First-principles data

rhombohedral graphite (C) (R-3m), N substituting for C, 3.12% N / r2SCAN+rVV10 / lattice constant a: 2.453 Å / unit cell dimension c: 9.934 Å / average distance from the dopant site to its 3 nearest neighbors: 1.407 Å / lattice volume change on a per-atom basis: -1.290 %
GaTa4Se8 (F-43m) / DFT (r2SCAN) / lattice constant a: 10.45 Å [experiment: a = 10.37 Å (quoted from Ben Yaich et al.)]
Mg4TiN4 (P-43m), C substituting for N, 25% C / DFT (PBE) / lattice constant a: 4.913 Å / average distance from the dopant site to its 5 nearest neighbors: 2.237 Å / lattice volume change on a per-atom basis: 4.156 %
Hf2Zr2S3Se5 (P3m1), point defect Cl(Se) (site 5 of 5), 20% Cl / PBE+D3(BJ) / lattice constant a: 3.646 Å / unit cell dimension c: 23.84 Å / average distance from the dopant site to its 3 nearest neighbors: 2.655 Å / lattice volume change on a per-atom basis: -1.843 %
Ti2SeS (P-6m2) / DFT (PBEsol) / lattice constant a: 3.277 Å / unit cell dimension c: 6.599 Å / ρ: 5.594 g/cc / ⟨d_NN⟩: 2.483 Å / minimum distance between any two atoms: 2.454 Å
Nb6BiSb (Pm-3), point defect Sn(Sb), 1 in 4 / DFT (r2SCAN) / lattice constant a: 5.319 Å / average distance from the dopant site to its 12 nearest neighbors: 2.969 Å / lattice volume change on a per-atom basis: 0.220 %
ellisite (Tl3AsS3) / DFT (PBE) / lattice constant a: 9.871 Å / unit cell dimension c: 7.253 Å / ρ: 6.383 g/cc / ⟨d_NN⟩: 2.617 Å / average bond length from As to its 3 closest atoms: 2.284 Å [experiment: a = 9.571, c = 6.989 Å (single crystal, single-crystal diffraction), density = 7.04 g/cm³ (ellisite, X-ray density, X-ray diffraction)]
Sn3PtSe8 (P-3m1), As substituting for Se (site 3 of 4), 12.5% As / r2SCAN+rVV10 / lattice constant a: 3.811 Å
TiNbO4 (Imm2), point defect N(O) (next to 2 Nb and 1 Ti), 25% N / DFT (r2SCAN) / lattice constant a: 3.884 Å / b lattice parameter: 6.269 Å / unit cell dimension c: 8.813 Å / average distance from the dopant site to its 3 nearest neighbors: 1.970 Å / lattice volume change on a per-atom basis: -1.491 %
GaAlSbAs (R3m), Te substituting for Sb, 1 in 7 / DFT (r2SCAN) / lattice constant a: 4.176 Å / unit cell dimension c: 20.64 Å / average distance from the dopant site to its 4 nearest neighbors: 2.708 Å / lattice volume change on a per-atom basis: 0.592 %
RbAgO (I4/mmm) / DFT (PBEsol) / lattice constant a: 9.950 Å / unit cell dimension c: 5.777 Å [experiment: a = 10.025, c = 5.67 Å]
Cs4As3Cl3 (Cm) / DFT (r2SCAN) / lattice constant a: 10.34 Å / b lattice parameter: 9.021 Å / unit cell dimension c: 9.515 Å / ρ: 3.393 g/cc / ⟨d_NN⟩: 3.070 Å / angle between the a and c axes of the conventional cell: 108.0 deg
RuAl2 (Fddd), point defect Si(Al), 3.12% Si / DFT (r2SCAN) / lattice constant a: 4.700 Å / b lattice parameter: 7.978 Å / unit cell dimension c: 8.778 Å / average distance from the dopant site to its 10 nearest neighbors: 2.613 Å / lattice volume change on a per-atom basis: -0.211 %
Li2AuCd (Fm-3m) / DFT (r2SCAN) / lattice constant a: 6.324 Å
B2 PtAl / DFT (PBEsol) / lattice constant a: 3.060 Å
LaFeSi (P4/nmm), point defect Cr(Fe), 1 in 8 / DFT (PBE) / lattice constant a: 4.103 Å / unit cell dimension c: 7.237 Å / average distance from the dopant site to its 4 nearest neighbors: 2.434 Å / lattice volume change on a per-atom basis: 0.827 %
CdZnSSe (P3m1), point defect Ga(Cd) (next to 1 S and 3 Se), 1 in 8 / DFT (PBE) / lattice constant a: 4.089 Å / unit cell dimension c: 13.60 Å / average distance from the dopant site to its 4 nearest neighbors: 2.472 Å / lattice volume change on a per-atom basis: -0.252 %
Cu5ZnS4Te2 (P3m1) / PBE+D3(BJ) / lattice constant a: 3.789 Å / unit cell dimension c: 18.66 Å
ScAlAs2 (R-3m) / DFT (PBE) / lattice constant a: 3.806 Å / unit cell dimension c: 18.83 Å
CaCdBiF (P4/nmm), point defect Se(Bi), 1 in 8 / DFT (r2SCAN) / lattice constant a: 4.272 Å / unit cell dimension c: 10.08 Å / average distance from the dopant site to its 4 nearest neighbors: 3.003 Å / lattice volume change on a per-atom basis: 1.045 %
argutite (GeO2), point defect F(O), under -2% of biaxial strain in the (001) plane, 1 in 16 / DFT (PBEsol) / lattice constant a: 4.342 Å / unit cell dimension c: 2.998 Å / average distance from the dopant site to its 3 nearest neighbors: 2.047 Å / lattice volume change on a per-atom basis: 2.539 %
Hf2ZrS4Se2 (C2/m) / PBE+D3(BJ) / lattice constant a: 13.42 Å / b lattice parameter: 3.654 Å / unit cell dimension c: 8.577 Å / ρ: 5.989 g/cc / ⟨d_NN⟩: 2.567 Å / angle between the a and c axes of the conventional cell: 104.5 deg
CdZnO2 (P3m1) / DFT (PBE) / lattice constant a: 3.414 Å / unit cell dimension c: 17.17 Å
PdPb2 (I4/mcm) / DFT (PBEsol) / lattice constant a: 6.884 Å / unit cell dimension c: 5.805 Å / ρ: 12.57 g/cc / ⟨d_NN⟩: 2.940 Å / minimum distance between any two atoms: 2.903 Å [experiment: a = 6.849, c = 5.833 Å (CuAl2 type, X-ray diffraction)]
Co3O4 (Fd-3m) / DFT (PBEsol) (remark: not the ground state) / lattice constant a: 7.982 Å [experiment: a = 8.063 Å (spinel, calcined catalyst powder, 36.8 nm crystallites, XRD)]
HfGeO4 (C2/c) / DFT (r2SCAN) / lattice constant a: 6.855 Å / b lattice parameter: 10.48 Å / unit cell dimension c: 4.847 Å
spinel Na2MoO4, point defect Ta(Mo), 1 in 4 / DFT (r2SCAN) / lattice constant a: 9.104 Å / average distance from the dopant site to its 4 nearest neighbors: 1.856 Å / lattice volume change on a per-atom basis: 1.216 %
SnGe2N4 (P21/m) / DFT (PBEsol) / lattice constant a: 8.269 Å / b lattice parameter: 3.190 Å / unit cell dimension c: 8.338 Å / ρ: 5.526 g/cc / ⟨d_NN⟩: 1.866 Å / angle between the a and c axes of the conventional cell: 119.0 deg
Cu3Au-type PdCu3, point defect Zn(Pd), 1 in 8 / DFT (PBE) / lattice constant a: 3.723 Å / average distance from the dopant site to its 12 nearest neighbors: 2.616 Å / lattice volume change on a per-atom basis: -0.408 %
LaAgO2 (R-3m) / DFT (PBE) / lattice constant a: 3.841 Å / unit cell dimension c: 18.58 Å / ρ: 5.849 g/cc / ⟨d_NN⟩: 2.157 Å / minimum distance between any two atoms: 2.059 Å
Hf3ZrO8 (Amm2) / DFT (r2SCAN) / lattice constant a: 3.583 Å / b lattice parameter: 7.165 Å / unit cell dimension c: 10.42 Å
15R-ZnS / DFT (PBEsol) / lattice constant a: 3.787 Å / unit cell dimension c: 46.48 Å [experiment: a = 3.822, c = 46.79 Å (SiC-type polytype, c = 46.79 A)]